Relaxed structures from a DFT study of interstitial Ta in Sb2Se3 (Pnma)

They can include metastable forms and reference structures, such as a clean host or a free molecule. Learned potentials proposed many of the starting structures, and made any amorphous part.

A periodic cell (Sb24Se36Ta, charge +3), relaxed in r2SCAN+rVV10 with forces of up to 0.16 eV/Å left:
61
Lattice="0 0 -11.609 0 -11.9659 0 -12.0115 0 0" pbc="T T T"
Sb -4.354 -4.97 -11.222
Sb -4.429 -9.022 -11.087
Se -10.299 -8.922 -11.084
Sb -4.498 -0.924 -11.072
Se -10.425 -0.942 -11.04
Se -10.532 -5.03 -10.937
Se -6.765 -5.02 -10.176
Ta -9.095 -10.911 -10.145
Se -6.909 -9.042 -10.061
Se -6.951 -0.909 -10.009
Sb -11.898 -11.11 -9.579
Sb -11.691 -7.011 -9.493
Se -3.578 -7.021 -9.402
Sb -11.668 -3.052 -9.438
Se -3.608 -2.945 -9.409
Se -3.568 -10.961 -9.338
Se -9.455 -6.999 -8.071
Se -9.421 -2.968 -8.069
Sb -5.705 -6.93 -7.758
Sb -5.741 -10.952 -7.68
Se -8.983 -10.931 -7.732
Sb -5.716 -3.008 -7.733
Se -0.55 -4.96 -7.493
Se -0.497 -9.046 -7.395
Se -0.417 -0.921 -7.393
Se -4.486 -8.892 -6.423
Se -4.472 -4.962 -6.445
Se -4.474 -1.036 -6.423
Sb -10.167 -4.984 -6.329
Sb -10.238 -8.828 -6.114
Sb -10.157 -1.12 -6.069
Sb -1.674 -10.941 -5.456
Sb -1.782 -6.928 -5.36
Sb -1.747 -3.015 -5.36
Se -7.532 -6.982 -5.202
Se -7.537 -3.074 -5.196
Se -7.348 -11.036 -5.098
Se -11.342 -6.909 -4.436
Se -11.312 -3.002 -4.405
Se -11.342 -10.964 -4.325
Sb -6.191 -8.936 -3.918
Sb -6.179 -1.126 -3.919
Sb -6.363 -5.04 -3.764
Se -2.473 -8.932 -3.648
Se -2.406 -4.966 -3.592
Se -2.481 -0.999 -3.642
Se -8.561 -8.904 -2.527
Se -8.566 -1.127 -2.509
Se -8.611 -5.009 -2.293
Sb -0.344 -8.913 -2.064
Sb -0.356 -0.943 -2.063
Sb -0.221 -4.934 -1.724
Se -5.399 -10.978 -1.639
Se -5.407 -6.999 -1.502
Se -5.441 -3.002 -1.464
Sb -7.888 -11.005 -1.137
Se -1.519 -10.884 -0.741
Se -1.537 -6.95 -0.637
Se -1.525 -2.912 -0.624
Sb -7.81 -7.019 -0.474
Sb -7.84 -3.091 -0.474

A periodic cell (Sb24Se36Ta, charge +3, atomic moments summing to 1.2 μB), relaxed in r2SCAN+rVV10 with forces of up to 0.14 eV/Å left:
61
Lattice="0 0 -11.609 0 -11.9659 0 -12.0115 0 0" pbc="T T T"
Sb -4.318 -5.004 -11.297
Sb -4.324 -9.038 -11.18
Sb -4.35 -0.971 -11.192
Se -10.311 -9.167 -10.923
Se -10.496 -4.989 -10.901
Se -10.324 -0.854 -10.931
Se -6.757 -5.019 -10.29
Ta -8.548 -10.999 -10.225
Se -6.764 -9.048 -10.017
Se -6.762 -0.961 -10.004
Sb -11.813 -10.974 -9.588
Se -3.583 -7.031 -9.466
Sb -11.638 -6.946 -9.464
Sb -11.63 -3.011 -9.468
Se -3.599 -2.985 -9.475
Se -3.449 -10.988 -9.399
Se -9.452 -6.982 -7.994
Se -9.45 -2.959 -7.988
Se -9.621 -10.967 -7.923
Sb -5.603 -10.943 -7.755
Sb -5.685 -6.947 -7.761
Sb -5.689 -3.01 -7.751
Se -0.583 -4.975 -7.408
Se -0.647 -8.918 -7.227
Se -0.647 -1.009 -7.214
Se -4.41 -4.969 -6.492
Se -4.431 -1.046 -6.458
Se -4.423 -8.881 -6.446
Sb -10.222 -4.965 -6.269
Sb -10.319 -8.815 -6.06
Sb -10.317 -1.116 -6.061
Sb -1.73 -10.913 -5.395
Se -7.465 -11.032 -5.338
Sb -1.783 -6.896 -5.292
Sb -1.798 -2.965 -5.265
Se -7.526 -6.964 -5.242
Se -7.521 -3.113 -5.241
Se -11.401 -10.945 -4.276
Se -11.372 -6.908 -4.3
Se -11.386 -3.018 -4.283
Sb -6.283 -8.995 -4.01
Sb -6.267 -1.067 -4.02
Sb -6.306 -5.031 -3.841
Se -2.503 -8.915 -3.55
Se -2.513 -0.972 -3.541
Se -2.505 -4.954 -3.445
Se -8.624 -8.937 -2.583
Se -8.622 -1.109 -2.589
Se -8.562 -5.016 -2.303
Sb -0.347 -8.909 -2.025
Sb -0.343 -0.941 -2.021
Se -5.361 -11 -1.775
Sb -0.346 -4.93 -1.779
Se -5.419 -7.064 -1.555
Se -5.409 -2.974 -1.55
Sb -7.858 -11.008 -1.24
Se -1.494 -10.895 -0.622
Sb -7.784 -6.971 -0.506
Se -1.501 -6.979 -0.533
Sb -7.797 -3.075 -0.532
Se -1.486 -2.868 -0.533

A periodic cell (Sb24Se36Ta, charge +1), relaxed in r2SCAN+rVV10 with forces of up to 0.17 eV/Å left:
61
Lattice="0 0 -11.609 0 -11.9659 0 -12.0115 0 0" pbc="T T T"
Sb -4.303 -4.977 -11.159
Se -10.202 -8.889 -11.061
Se -10.509 -4.952 -11.109
Se -10.246 -1.033 -11.15
Sb -4.316 -8.975 -11.039
Sb -4.397 -0.927 -10.993
Ta -9.236 -10.897 -10.241
Se -6.804 -9.04 -10.054
Sb -0.354 -6.497 -10.058
Se -6.727 -5.025 -10.12
Sb -0.506 -3.577 -9.973
Se -6.841 -0.897 -9.962
Sb -0.043 -11.628 -9.945
Se -3.502 -10.939 -9.262
Se -3.547 -6.999 -9.324
Se -3.608 -2.96 -9.325
Se -9.572 -6.906 -8.098
Se -9.508 -2.976 -8.093
Se -9.137 -10.893 -7.788
Sb -5.719 -10.942 -7.66
Sb -5.744 -6.942 -7.644
Sb -5.807 -2.987 -7.596
Se -0.6 -8.999 -7.239
Se -0.518 -0.946 -7.164
Se -0.604 -4.94 -7.106
Se -4.422 -8.893 -6.398
Sb -10.077 -4.934 -6.419
Se -4.447 -4.949 -6.424
Se -4.432 -1.006 -6.421
Sb -10.227 -8.691 -6.261
Sb -10.117 -1.204 -6.233
Sb -1.632 -10.915 -5.436
Sb -1.709 -6.979 -5.416
Sb -1.694 -2.961 -5.377
Se -7.32 -11.026 -5.106
Se -7.439 -7.006 -5.149
Se -7.43 -3.062 -5.129
Se -11.348 -6.941 -4.292
Se -11.337 -2.918 -4.227
Se -11.357 -10.929 -4.143
Sb -6.103 -8.969 -3.88
Sb -6.1 -1.077 -3.874
Sb -6.271 -5.052 -3.681
Se -2.507 -4.957 -3.609
Se -2.444 -8.936 -3.517
Se -2.514 -0.959 -3.508
Se -8.456 -8.923 -2.477
Se -8.466 -1.107 -2.474
Sb -0.196 -8.951 -2.177
Se -8.529 -5.006 -2.246
Sb -0.279 -0.882 -2.215
Sb -0.337 -4.921 -2.098
Se -5.306 -10.977 -1.592
Se -5.343 -7.006 -1.447
Se -5.346 -3.005 -1.444
Sb -7.786 -11.006 -1.058
Se -1.618 -6.895 -0.767
Se -1.632 -2.995 -0.73
Se -1.387 -10.856 -0.62
Sb -7.755 -7.095 -0.37
Sb -7.732 -3.112 -0.434

A periodic cell (Sb24Se36Ta, charge +5), relaxed in r2SCAN+rVV10 with forces of up to 0.24 eV/Å left:
61
Lattice="0 0 -11.609 0 -11.9659 0 -12.0115 0 0" pbc="T T T"
Sb -4.36 -5.008 -11.283
Sb -4.329 -9.054 -11.151
Sb -4.359 -0.982 -11.15
Se -10.263 -9.195 -10.917
Se -10.533 -4.977 -10.864
Se -10.299 -0.807 -10.936
Se -6.793 -5.025 -10.269
Ta -8.551 -10.983 -10.072
Se -6.835 -9.062 -10.129
Se -6.851 -0.955 -10.077
Sb -11.867 -10.962 -9.724
Se -3.608 -7.045 -9.453
Se -3.621 -2.983 -9.455
Se -3.501 -10.991 -9.368
Sb -11.672 -6.905 -9.359
Sb -11.633 -3.008 -9.384
Se -9.432 -6.993 -7.988
Se -9.421 -2.941 -7.983
Se -9.537 -10.978 -7.879
Sb -5.703 -6.949 -7.741
Sb -5.716 -3.022 -7.73
Sb -5.618 -10.954 -7.616
Se -0.533 -4.973 -7.502
Se -0.6 -8.927 -7.249
Se -0.602 -0.998 -7.226
Se -4.441 -4.986 -6.49
Se -4.429 -8.879 -6.407
Se -4.433 -1.057 -6.427
Sb -10.139 -4.959 -6.301
Sb -10.332 -8.774 -5.984
Sb -10.328 -1.147 -5.968
Sb -1.713 -10.922 -5.419
Se -7.456 -11.029 -5.291
Se -7.533 -6.952 -5.227
Sb -1.804 -6.92 -5.227
Se -7.53 -3.114 -5.231
Sb -1.796 -2.951 -5.233
Se -11.392 -10.942 -4.268
Se -11.354 -6.883 -4.311
Se -11.363 -3.041 -4.296
Sb -6.287 -8.977 -3.962
Sb -6.276 -1.077 -3.967
Sb -6.31 -5.031 -3.829
Se -2.488 -8.936 -3.534
Se -2.451 -4.954 -3.453
Se -2.494 -0.962 -3.54
Se -8.649 -8.934 -2.562
Se -8.643 -1.11 -2.57
Se -8.586 -5.021 -2.322
Sb -0.328 -8.884 -2.009
Sb -0.326 -0.962 -2.012
Se -5.379 -11.007 -1.774
Sb -0.288 -4.919 -1.67
Se -5.443 -7.063 -1.541
Se -5.439 -2.967 -1.517
Sb -7.862 -11.014 -1.232
Se -1.479 -10.902 -0.607
Sb -7.823 -6.965 -0.532
Se -1.51 -6.965 -0.532
Sb -7.831 -3.112 -0.528
Se -1.508 -2.858 -0.533

A periodic cell (Sb24Se36Ta, charge +2, atomic moments summing to 0.6 μB), relaxed in r2SCAN+rVV10 with forces of up to 0.17 eV/Å left:
61
Lattice="0 0 -11.609 0 -11.9659 0 -12.0115 0 0" pbc="T T T"
Sb -4.323 -4.993 -11.168
Sb -4.314 -9.036 -11.054
Se -10.53 -4.983 -11.14
Se -10.15 -9.008 -10.992
Sb -4.391 -0.937 -11.032
Se -10.244 -0.922 -10.929
Ta -8.882 -10.918 -10.178
Sb -0.386 -6.503 -10.06
Se -6.759 -5.036 -10.143
Se -6.798 -9.042 -10.033
Sb -0.493 -3.596 -9.964
Se -6.855 -0.915 -9.996
Sb -11.897 -11.198 -9.856
Se -3.591 -7.032 -9.355
Se -3.647 -2.957 -9.35
Se -3.459 -10.977 -9.276
Se -9.596 -6.922 -8.097
Se -9.533 -3.007 -8.109
Se -9.182 -10.893 -7.752
Sb -5.643 -10.953 -7.616
Sb -5.784 -6.949 -7.64
Sb -5.827 -2.999 -7.585
Se -0.537 -0.931 -7.265
Se -0.607 -8.967 -7.225
Se -0.622 -4.948 -7.109
Se -4.412 -8.876 -6.39
Se -4.467 -4.962 -6.442
Sb -10.089 -4.946 -6.426
Se -4.417 -1.045 -6.392
Sb -10.164 -1.229 -6.262
Sb -10.245 -8.66 -6.216
Sb -1.638 -10.922 -5.455
Sb -1.731 -6.954 -5.401
Sb -1.701 -2.958 -5.394
Se -7.446 -6.997 -5.158
Se -7.318 -11.043 -5.133
Se -7.459 -3.08 -5.136
Se -11.37 -6.928 -4.261
Se -11.345 -2.918 -4.256
Se -11.375 -10.942 -4.143
Sb -6.12 -8.976 -3.892
Sb -6.118 -1.098 -3.872
Sb -6.271 -5.048 -3.7
Se -2.525 -4.935 -3.615
Se -2.427 -8.959 -3.516
Se -2.467 -0.954 -3.493
Se -8.49 -8.918 -2.512
Se -8.507 -1.124 -2.491
Se -8.543 -5.024 -2.253
Sb -0.184 -8.957 -2.204
Sb -0.245 -0.909 -2.185
Sb -0.359 -4.909 -2.071
Se -5.275 -10.992 -1.667
Se -5.361 -7.03 -1.455
Se -5.385 -2.998 -1.425
Sb -7.759 -11.011 -1.148
Se -1.639 -6.886 -0.781
Se -1.651 -2.991 -0.71
Se -1.357 -10.877 -0.588
Sb -7.769 -7.052 -0.417
Sb -7.777 -3.114 -0.429

A periodic cell (Sb24Se36Ta, charge +4, atomic moments summing to 0.7 μB), relaxed in r2SCAN+rVV10 with forces of up to 0.19 eV/Å left:
61
Lattice="0 0 -11.609 0 -11.9659 0 -12.0115 0 0" pbc="T T T"
Sb -4.346 -5.037 -11.274
Sb -4.306 -9.07 -11.105
Sb -4.349 -1.004 -11.111
Se -10.326 -0.769 -10.956
Se -10.294 -9.194 -10.931
Se -10.502 -4.976 -10.895
Se -6.769 -5.042 -10.25
Se -6.848 -9.027 -10.137
Se -6.853 -1.041 -10.105
Ta -8.493 -10.988 -9.983
Sb -12.001 -10.947 -10.017
Sb -11.596 -6.944 -9.465
Sb -11.597 -2.987 -9.462
Se -3.584 -7.056 -9.431
Se -3.585 -3.017 -9.441
Se -3.501 -11.021 -9.331
Se -9.414 -6.976 -7.989
Se -9.413 -2.919 -7.994
Se -9.536 -10.932 -7.824
Sb -5.702 -3.037 -7.75
Sb -5.71 -6.963 -7.747
Sb -5.683 -10.979 -7.646
Se -0.54 -4.94 -7.482
Se -0.601 -8.887 -7.215
Se -0.595 -0.979 -7.227
Se -4.438 -5.006 -6.492
Se -4.45 -8.918 -6.428
Se -4.45 -1.057 -6.438
Sb -10.165 -4.935 -6.328
Sb -10.312 -8.742 -5.985
Sb -10.306 -1.096 -6.01
Sb -1.7 -10.895 -5.473
Se -7.432 -11.054 -5.258
Sb -1.776 -6.907 -5.333
Sb -1.771 -2.912 -5.33
Se -7.514 -6.999 -5.223
Se -7.518 -3.121 -5.226
Se -11.393 -10.917 -4.28
Se -11.368 -6.852 -4.295
Se -11.374 -2.998 -4.287
Sb -6.254 -9.003 -3.953
Sb -6.247 -1.11 -3.953
Sb -6.318 -5.051 -3.806
Se -2.487 -8.907 -3.588
Se -2.506 -0.949 -3.587
Se -2.48 -4.924 -3.505
Se -8.612 -8.965 -2.539
Se -8.61 -1.117 -2.538
Se -8.588 -5.044 -2.352
Sb -0.329 -8.835 -2.088
Sb -0.331 -0.989 -2.113
Se -5.349 -11.026 -1.75
Sb -0.382 -4.897 -1.79
Se -5.426 -7.077 -1.528
Se -5.43 -3.005 -1.512
Sb -7.822 -11.032 -1.175
Se -1.536 -10.876 -0.708
Sb -7.821 -6.981 -0.551
Se -1.507 -6.953 -0.554
Sb -7.826 -3.131 -0.522
Se -1.506 -2.832 -0.546

A periodic cell (Sb24Se36Ta, charge -1), relaxed in r2SCAN+rVV10:
61
Lattice="0 0 -11.609 0 -11.9659 0 -12.0115 0 0" pbc="T T T"
Sb -3.71 -9.102 -11.237
Sb -4.273 -4.974 -11.212
Ta -5.893 -11.005 -11.124
Sb -3.585 -0.818 -11.109
Se -10.586 -8.939 -10.959
Se -10.466 -5.001 -10.992
Se -10.568 -1.073 -10.932
Se -6.673 -5.002 -10.172
Se -6.94 -9.092 -9.906
Se -6.89 -0.939 -9.837
Sb -11.762 -10.986 -9.582
Sb -11.742 -6.935 -9.61
Sb -11.75 -3.069 -9.616
Se -3.562 -7.051 -9.423
Se -3.533 -2.951 -9.375
Se -3.377 -10.923 -9.213
Se -9.56 -10.961 -8.065
Se -9.541 -6.961 -8.082
Se -9.548 -3.024 -8.076
Sb -5.695 -7.005 -7.764
Sb -5.713 -2.913 -7.798
Sb -5.843 -10.94 -7.584
Se -0.642 -8.958 -7.31
Se -0.638 -0.984 -7.318
Se -0.662 -4.966 -7.242
Se -4.455 -4.997 -6.488
Se -4.474 -8.942 -6.412
Se -4.484 -0.977 -6.43
Sb -10.274 -8.954 -6.265
Sb -10.266 -1.019 -6.279
Sb -10.256 -4.99 -6.237
Sb -1.724 -10.924 -5.307
Sb -1.743 -6.898 -5.328
Sb -1.73 -2.976 -5.35
Se -7.507 -11.029 -5.157
Se -7.553 -6.987 -5.155
Se -7.548 -3.073 -5.156
Se -11.336 -2.965 -4.356
Se -11.337 -10.951 -4.323
Se -11.343 -6.987 -4.341
Sb -6.302 -5.023 -3.879
Sb -6.31 -9.032 -3.739
Sb -6.292 -1.037 -3.737
Se -2.443 -8.929 -3.527
Se -2.432 -4.939 -3.52
Se -2.427 -0.987 -3.532
Se -8.597 -1.061 -2.355
Se -8.595 -8.971 -2.339
Se -8.455 -5.02 -2.19
Sb -0.241 -8.86 -1.962
Sb -0.194 -4.944 -1.952
Sb -0.231 -1.011 -1.957
Se -5.162 -11 -1.926
Se -5.297 -7.102 -1.456
Se -5.302 -2.93 -1.471
Se -1.485 -6.864 -0.662
Sb -8.55 -11.017 -0.617
Se -1.43 -10.922 -0.649
Se -1.491 -2.993 -0.65
Sb -7.674 -7.047 -0.414
Sb -7.681 -3.025 -0.446

A periodic cell (Sb24Se36Ta, atomic moments summing to 0.6 μB), relaxed in r2SCAN+rVV10 with forces of up to 0.14 eV/Å left:
61
Lattice="0 0 -11.609 0 -11.9659 0 -12.0115 0 0" pbc="T T T"
Sb -3.675 -9.009 -11.221
Sb -4.273 -4.968 -11.216
Ta -5.812 -11.001 -11.094
Sb -3.559 -0.901 -11.109
Se -10.566 -8.954 -10.961
Se -10.462 -5.009 -11.002
Se -10.547 -1.058 -10.945
Se -6.658 -4.995 -10.156
Se -6.902 -9.057 -9.941
Se -6.868 -0.976 -9.908
Sb -11.758 -10.991 -9.618
Sb -11.722 -6.939 -9.615
Sb -11.713 -3.064 -9.621
Se -3.525 -7.031 -9.389
Se -3.465 -10.93 -9.266
Se -3.503 -2.965 -9.345
Se -9.556 -10.963 -8.068
Se -9.535 -6.96 -8.074
Se -9.526 -3.03 -8.072
Sb -5.703 -7.004 -7.78
Sb -5.713 -2.926 -7.807
Sb -5.902 -10.938 -7.488
Se -0.65 -8.952 -7.309
Se -0.638 -0.999 -7.322
Se -0.668 -4.97 -7.234
Se -4.456 -4.992 -6.504
Se -4.497 -8.953 -6.399
Se -4.506 -0.964 -6.42
Sb -10.279 -8.966 -6.279
Sb -10.267 -1.02 -6.292
Sb -10.268 -4.994 -6.229
Sb -1.742 -2.977 -5.367
Sb -1.729 -10.927 -5.323
Sb -1.751 -6.918 -5.341
Se -7.544 -6.986 -5.159
Se -7.538 -3.069 -5.155
Se -7.53 -11.022 -5.133
Se -11.344 -10.963 -4.334
Se -11.36 -6.974 -4.324
Se -11.36 -2.973 -4.341
Sb -6.336 -8.966 -3.764
Sb -6.293 -5.018 -3.828
Sb -6.315 -1.085 -3.758
Se -2.458 -8.95 -3.529
Se -2.458 -4.946 -3.537
Se -2.45 -0.976 -3.534
Se -8.594 -8.962 -2.312
Se -8.591 -1.047 -2.334
Se -8.459 -5.017 -2.204
Sb -0.248 -8.88 -1.992
Sb -0.227 -4.949 -2.007
Sb -0.249 -1.001 -1.999
Se -5.181 -10.996 -1.841
Se -5.296 -7.073 -1.462
Se -5.312 -2.949 -1.483
Se -1.471 -6.899 -0.67
Se -1.475 -2.968 -0.654
Sb -8.49 -11.007 -0.566
Se -1.424 -10.918 -0.631
Sb -7.681 -7.04 -0.408
Sb -7.693 -3.017 -0.434

A periodic cell (Sb24Se36Ta, charge -3), relaxed in r2SCAN+rVV10 with forces of up to 0.16 eV/Å left:
61
Lattice="0 0 -11.609 0 -11.9659 0 -12.0115 0 0" pbc="T T T"
Sb -4.237 -5.034 -11.165
Sb -4.23 -0.855 -11.212
Se -10.651 -9.034 -10.98
Sb -3.872 -8.945 -10.999
Se -10.549 -5.091 -10.968
Se -10.557 -1.014 -10.963
Se -6.574 -0.979 -10.13
Se -6.54 -4.933 -9.99
Se -7.291 -8.982 -9.791
Sb -11.927 -11.036 -9.71
Sb -11.938 -7.034 -9.701
Sb -11.747 -3.052 -9.615
Se -3.385 -2.923 -9.314
Se -3.477 -10.874 -9.141
Se -3.43 -7.099 -9.12
Ta -5.274 -8.96 -8.562
Se -9.689 -7.015 -8.154
Se -9.508 -3.016 -8.175
Se -9.687 -10.96 -8.144
Sb -5.676 -2.935 -8.097
Sb -6.609 -6.582 -7.464
Sb -6.593 -11.347 -7.443
Se -0.642 -4.987 -7.351
Se -0.647 -1.018 -7.348
Se -0.691 -8.981 -7.234
Se -4.547 -4.993 -6.585
Se -4.493 -0.895 -6.516
Sb -10.239 -5.032 -6.351
Sb -10.254 -0.994 -6.356
Sb -10.243 -8.99 -6.227
Se -4.291 -8.968 -6.139
Sb -1.77 -10.918 -5.369
Sb -1.752 -7.034 -5.368
Sb -1.753 -2.993 -5.333
Se -7.612 -3.006 -5.218
Se -7.496 -7.112 -5.06
Se -7.5 -10.87 -5.036
Se -11.309 -11.001 -4.356
Se -11.306 -6.964 -4.358
Se -11.337 -2.997 -4.413
Sb -5.699 -4.478 -4.218
Sb -5.675 -1.532 -4.208
Sb -5.955 -8.98 -4.067
Se -2.357 -8.978 -3.512
Se -2.415 -4.96 -3.531
Se -2.405 -1.017 -3.518
Se -8.459 -8.941 -2.264
Se -8.396 -4.966 -2.296
Se -8.409 -1.058 -2.264
Sb -0.121 -8.94 -1.976
Sb -0.163 -4.907 -1.962
Sb -0.164 -1.012 -1.984
Se -5.252 -10.925 -1.356
Se -5.243 -6.964 -1.282
Se -5.238 -3.003 -1.271
Se -1.458 -10.971 -0.766
Se -1.458 -6.907 -0.772
Se -1.473 -2.962 -0.653
Sb -7.731 -11.05 -0.6
Sb -7.757 -6.944 -0.623
Sb -7.777 -3.013 -0.512

A periodic cell (Sb24Se36Ta, charge -2, atomic moments summing to 0.5 μB), relaxed in r2SCAN+rVV10:
61
Lattice="0 0 -11.609 0 -11.9659 0 -12.0115 0 0" pbc="T T T"
Sb -3.708 -9.077 -11.253
Sb -4.273 -4.974 -11.208
Ta -5.858 -11.016 -11.105
Sb -3.567 -0.832 -11.124
Se -10.477 -5.007 -10.992
Se -10.595 -8.944 -10.949
Se -10.568 -1.077 -10.928
Se -6.66 -4.998 -10.143
Se -6.911 -9.077 -9.9
Se -6.881 -0.954 -9.845
Sb -11.787 -11.001 -9.588
Sb -11.767 -6.942 -9.611
Sb -11.771 -3.082 -9.624
Se -3.576 -7.045 -9.415
Se -3.537 -2.936 -9.375
Se -3.421 -10.922 -9.233
Se -9.562 -10.964 -8.075
Se -9.543 -6.956 -8.09
Se -9.547 -3.026 -8.088
Sb -5.734 -6.992 -7.762
Sb -5.718 -2.904 -7.772
Sb -5.888 -10.939 -7.533
Se -0.637 -8.968 -7.327
Se -0.662 -4.972 -7.252
Se -0.638 -0.988 -7.327
Se -4.457 -5.004 -6.493
Se -4.495 -8.954 -6.405
Se -4.486 -0.981 -6.415
Sb -10.264 -8.954 -6.276
Sb -10.259 -1.023 -6.288
Sb -10.24 -4.985 -6.243
Sb -1.737 -2.983 -5.362
Sb -1.736 -10.929 -5.307
Sb -1.745 -6.913 -5.343
Se -7.571 -6.95 -5.183
Se -7.554 -3.047 -5.163
Se -7.511 -11.02 -5.132
Se -11.341 -6.987 -4.35
Se -11.341 -10.952 -4.324
Se -11.338 -2.959 -4.349
Sb -6.32 -5.014 -3.9
Sb -6.302 -9.024 -3.763
Sb -6.272 -1.047 -3.719
Se -2.451 -8.932 -3.53
Se -2.43 -4.947 -3.534
Se -2.429 -0.989 -3.535
Se -8.562 -8.973 -2.304
Se -8.574 -1.062 -2.33
Se -8.448 -5.026 -2.182
Sb -0.227 -8.856 -1.972
Sb -0.18 -4.942 -1.974
Sb -0.21 -1.001 -1.977
Se -5.155 -10.98 -1.92
Se -5.307 -2.935 -1.477
Se -5.303 -7.086 -1.438
Se -1.422 -10.917 -0.668
Se -1.479 -6.863 -0.676
Se -1.473 -2.99 -0.669
Sb -8.513 -11.025 -0.569
Sb -7.676 -7.073 -0.379
Sb -7.678 -3.037 -0.436

A periodic cell (Sb24Se36Ta, charge -2, atomic moments summing to 1.7 μB), relaxed in r2SCAN+rVV10:
61
Lattice="0 0 -11.609 0 -11.9659 0 -12.0115 0 0" pbc="T T T"
Sb -3.691 -9.034 -11.237
Sb -4.262 -4.96 -11.197
Ta -5.746 -11.037 -11.143
Sb -3.538 -0.845 -11.126
Se -10.595 -8.954 -10.952
Se -10.494 -5.022 -10.987
Se -10.57 -1.052 -10.945
Se -6.633 -5 -10.113
Se -6.888 -9.083 -9.926
Se -6.886 -0.963 -9.867
Sb -11.793 -11.008 -9.615
Sb -11.776 -6.969 -9.602
Sb -11.758 -3.064 -9.635
Se -3.554 -7.038 -9.379
Se -3.508 -2.938 -9.336
Se -3.496 -10.925 -9.231
Se -9.555 -10.964 -8.102
Se -9.546 -6.962 -8.096
Se -9.543 -3.019 -8.097
Sb -5.732 -6.992 -7.762
Sb -5.705 -2.887 -7.798
Sb -5.885 -10.926 -7.468
Se -0.665 -8.961 -7.32
Se -0.667 -4.967 -7.257
Se -0.662 -1.002 -7.324
Se -4.479 -4.996 -6.474
Se -4.504 -8.955 -6.361
Se -4.5 -0.988 -6.369
Sb -10.268 -8.972 -6.308
Sb -10.272 -1.022 -6.323
Sb -10.248 -4.999 -6.24
Sb -1.75 -6.912 -5.353
Sb -1.75 -2.99 -5.368
Sb -1.743 -10.927 -5.292
Se -7.593 -6.933 -5.201
Se -7.584 -3.029 -5.167
Se -7.549 -11.001 -5.131
Se -11.34 -6.977 -4.37
Se -11.343 -2.972 -4.357
Se -11.339 -10.951 -4.323
Sb -6.34 -5.007 -3.904
Sb -6.338 -9.016 -3.774
Sb -6.283 -1.09 -3.735
Se -2.444 -8.924 -3.53
Se -2.451 -4.955 -3.537
Se -2.442 -0.998 -3.531
Se -8.563 -8.984 -2.269
Se -8.568 -1.057 -2.302
Se -8.45 -5.027 -2.175
Se -5.149 -10.975 -1.951
Sb -0.206 -8.852 -1.987
Sb -0.199 -4.947 -1.992
Sb -0.2 -0.986 -2.027
Se -5.313 -2.94 -1.469
Se -5.296 -7.061 -1.435
Se -1.421 -10.911 -0.699
Se -1.486 -6.898 -0.677
Se -1.458 -2.966 -0.685
Sb -8.421 -11.036 -0.524
Sb -7.677 -3.04 -0.408
Sb -7.655 -7.091 -0.342

A periodic cell (Sb24Se36Ta, charge +5), relaxed in r2SCAN+rVV10 with forces of up to 0.13 eV/Å left:
61
Lattice="0 0 -11.609 0 -11.9659 0 -12.0115 0 0" pbc="T T T"
Sb -4.313 -1.165 -11.462
Sb -4.332 -8.796 -11.445
Sb -4.134 -4.974 -11.088
Se -10.455 -1.085 -10.96
Se -10.468 -8.956 -10.948
Se -10.429 -5.018 -10.909
Se -6.617 -8.923 -10.19
Se -6.602 -1.043 -10.203
Se -6.519 -4.973 -9.885
Sb -11.738 -10.994 -9.81
Sb -11.761 -6.957 -9.695
Sb -11.736 -3.049 -9.68
Se -3.524 -10.961 -9.547
Se -3.347 -7.004 -9.444
Se -3.342 -2.948 -9.444
Se -9.611 -10.983 -8.047
Se -9.662 -7.019 -7.97
Sb -5.545 -6.91 -7.99
Se -9.631 -2.97 -7.975
Sb -5.554 -3.016 -8.006
Sb -5.862 -10.942 -7.543
Ta -2.449 -10.974 -7.404
Se -0.842 -8.995 -7.275
Se -0.831 -0.968 -7.263
Se -0.773 -4.959 -7.124
Se -4.246 -9.167 -6.481
Se -4.481 -4.96 -6.506
Se -4.246 -0.753 -6.472
Sb -10.346 -9.042 -6.26
Sb -10.304 -0.988 -6.261
Sb -10.344 -5.023 -6.152
Se -7.492 -7.076 -5.295
Sb -1.828 -6.855 -5.253
Se -7.49 -2.926 -5.305
Se -7.516 -10.977 -5.188
Sb -1.801 -3.025 -5.233
Sb -1.823 -10.929 -4.606
Se -11.436 -7.019 -4.289
Se -11.42 -2.935 -4.257
Se -11.354 -10.959 -4.07
Sb -6.394 -5.002 -4.053
Sb -6.38 -8.938 -3.745
Sb -6.383 -1.051 -3.749
Se -2.51 -4.96 -3.437
Se -2.573 -8.871 -3.242
Se -2.569 -1.033 -3.244
Se -8.538 -4.977 -2.357
Se -8.557 -8.966 -2.238
Se -8.549 -0.989 -2.243
Sb -0.209 -4.957 -1.982
Sb -0.213 -1.014 -1.858
Sb -0.214 -8.898 -1.846
Se -5.386 -10.964 -1.528
Se -5.371 -6.896 -1.541
Se -5.366 -3.06 -1.542
Se -1.431 -10.918 -0.554
Sb -7.801 -6.969 -0.56
Se -1.488 -6.866 -0.599
Se -1.476 -3.028 -0.603
Sb -7.796 -2.971 -0.545
Sb -7.698 -10.959 -0.319
